Calculated properties

Formula & Space group & System & Functional & Result & measured \\
\hline
tantalum hemicarbide & - & (10$\bar{1}$0)-oriented film, around 8 angstroms thick, outermost tantalum swapped out for tungsten & DFT-PBE & electron work function 4.05 eV & - \\
trigonal As$_2$EuZn$_2$ & P$\bar{3}$m1, no. 164 & - & PBE+D3(BJ)+U & largest atomic spin magnetic moment 6.719 Bohr magnetons & ordered moment 7.33 μB (single crystal, for Eu, 4 K, single-crystal neutron diffraction) \\